LDA (VWN) run on B2 AlFe, (110)-oriented surface, 10.1 Å film finished: magnetization M = 0.57 μB/atom
HSE06@PBE run on LiI (Fm-3m), (110) surface, 10.6 Å film finished: calculated E_g (direct) = 4.473 eV [measured: bulk LiI (NaCl structure, Fm-3m): band gap 6.1 eV]
HSE06@PBE run on GaAlO3 (Cc), (010) surface, 5.6 Å film finished: calculated VBM–CBM gap = 4.93 eV [measured: GaAlO3 (alloy, R-3c): band gap 6.45 eV (film, XPS energy-loss onset)]
MACE-MPA-0 (machine-learned potential) run on SnTiSSe3, Cl at the S position in a sheet, 1 in 6 finished: ΔE_sub = -1.52 eV